Computed values

r2SCAN+SOC gives Mo<sub>2</sub>N (P4<sub>2</sub>/mnm) a V/N of 12.4 Å³ per atom. Experimentally, Mo2N (I41/amd) has a volume of 11.76 Å³/atom (diffraction).